Computed values

At the HSE12s level, MoZrSi4C6 (space group #25) shows a calculated electronic band gap of 0.00 eV.
At the HSE level, Al2GaN2P (space group #8) (-1.2% biaxial strain in the (100) plane) shows a calculated electronic band gap of 0.74 eV.
At the GGA-PBEsol level, lanthanum diselenide (space group #12) (remark: without LO-TO splitting) shows a highest optical phonon frequency at Γ of 215 cm⁻¹.
At the r²SCAN level, perovskite lanthanum scandate (+2.4% uniaxial strain along [010]) shows a d_max from Sc to its first coordination shell of 2.151 Å and an average strain perpendicular to the loading direction of -0.646 %.
According to revPBE0, ordered Mg0.5Zn0.5Se (space group #33) has a bulk elastic modulus of 53 GPa.
According to TM, Pt2MgSrSi2 (space group #164) has an atomic volume of 18.8 Å³ per atom.
At the PET-OMat-S (machine-learned potential) level, FePTe (space group #14) (remark: without LO-TO splitting) shows a highest optical phonon frequency at Γ of 432 cm⁻¹.
At the mTASK level, GaAl6As7 (space group I-4m2) shows a calculated E_g (direct) of 2.657 eV.
At the GGA-PBEsol level, InAl5AsSb5 (space group P3m1) (remark: without LO-TO splitting) shows a highest optical phonon frequency at Γ of 354 cm⁻¹.
According to r²SCAN, Au2Sb (space group Fm-3m) has a ρ of 12.39 g/cm^3, a mean NN distance of 2.821 Å, a length of lattice vector a of 6.515 Å and a ⟨d⟩ from the Au site to its 4 NNs of 2.821 Å.
According to PET-MAD-S 1.6 (machine-learned potential), InGa3PBi3 (space group #38) (remark: without LO-TO splitting) has a highest optical phonon frequency at Γ of 276 cm⁻¹.
According to N12, Ag2InAu (space group #123) (on the lattice of AuInSn2) (remark: doubtful) has a mean magnitude of the group velocity on the Fermi surface of 8.621 10⁵ m/s.
At the GGA-PBEsol level, Ba2LaNbO6 (space group C2/m) shows an atomic volume of 15.8 Å³ per atom. As measured, it has a volume of 15.61 Å³/atom (300 K, diffraction).
According to r²SCAN, CuCsSe (space group #63) (-2.4% uniaxial strain along [100]) has a static relative permittivity of 6.8.
According to AM05, ZnPt3Y2 (space group #166) has a density of electronic states g(E) within roughly 0.2 eV on either side of the Fermi level of 0.473 states/eV per atom.
According to GGA-PBEsol, ZnBe2 (space group #227) (remark: without LO-TO splitting) has a highest optical phonon frequency at Γ of 775 cm⁻¹.
According to GGA-PBEsol, ordered Hf0.5Zr0.5B2 (space group #47) has a formation energy per atom of -1.08 eV/atom.
At the DFT-LDA level, barium hexafluorosilicate (space group #225) shows an atomic volume of 18.9 Å³ per atom. As measured, BaSiF6 (R-3m) has a volume of 13.08 Å³/atom (diffraction).
At the r²SCAN level, Pb3ZrSr4O12 (space group #2) (+1.6% biaxial strain in the (010) plane, other dimensions held) shows a static relative permittivity of 28.4.
At the GGA-PBEsol level, ZnK2MgH4F2 (space group #139) shows an atomic volume of 12.4 Å³ per atom.
At the EAM (force field) level, Ni2TaTi3 (space group #42) shows a bulk elastic modulus of 139 GPa.
At the HSE level, ScTa5 (space group Cmmm) shows a density of electronic states g(E) within roughly 0.2 eV on either side of the Fermi level of 1.073 states/eV per atom.
At the GGA-PBEsol level, CaGeTe2 (space group #166) shows a Debye temperature from elastic wave velocities of 254.9 K.
At the PET-OMAD-S+D3(BJ) (machine-learned potential) level, CH2N4 (space group #1) (remark: without LO-TO splitting) shows a highest optical phonon frequency at Γ of 3156 cm⁻¹.
According to SevenNet-l3i5 (machine-learned potential), ZrCaSe2 (space group #194) has an elastic stiffness c44 of 52.10 GPa, a Poisson's ratio from the Hill-averaged bulk and shear moduli of 0.271, an isotropic aggregate V_P of 4.975 km s⁻¹, an aggregate shear-wave velocity V_S of 2.790 km s⁻¹ and a Debye temperature from elastic wave velocities of 325.1 K.
According to GGA-PBEsol, rhombohedral barium titanate (at 5 GPa) has an atomic volume of 12.3 Å³ per atom. As measured, BaTiO3 (R3m) at ambient pressure has a volume of 12.84 Å³/atom (diffraction).
According to HISS, Sr2BaAl (space group P4mm) has an elastic stiffness c13 of 10.70 GPa, an elastic stiffness c33 of 21.15 GPa, an elastic stiffness c44 of 13.39 GPa, a Poisson's ratio from the Hill-averaged bulk and shear moduli of 0.204, an isotropic aggregate V_P of 3.178 km s⁻¹ and an aggregate shear-wave velocity V_S of 1.938 km s⁻¹.
At the PET-MAD-S 1.6 (machine-learned potential) level, AlPtNb6 (space group #200) shows a frequency of the lowest Γ-point optical mode (negative values denote imaginary frequencies) of 85.17 cm⁻¹.
According to optB86b-vdW, CoTa (space group #221) (remark: not the ground state) has a density of electronic states g(E) within roughly 0.2 eV on either side of the Fermi level of 1.129 states/eV per atom, a mean magnitude of the group velocity on the Fermi surface of 2.632 10⁵ m/s, a spin polarization ratio near the Fermi energy of -7.69 % and a largest local spin magnetic moment μ_spin of 1.359 Bohr magnetons.
According to r²SCAN, Ga3WTi4 (space group #123) has a ρ of 7.758 g/cm^3, a mean NN distance of 2.722 Å, a length of lattice vector a of 3.285 Å, a cell parameter along the c axis of 11.60 Å and a ⟨d⟩ from the Ga site to its 14 NNs of 2.916 Å.
At the r2SCAN+rVV10 level, CaFeOS (space group P21) shows a largest local spin magnetic moment μ_spin of 3.202 Bohr magnetons.
According to r2SCAN+D3(BJ), In2Te5(I) (space group Cc) (remark: without LO-TO splitting) has a highest optical phonon frequency at Γ of 204 cm⁻¹.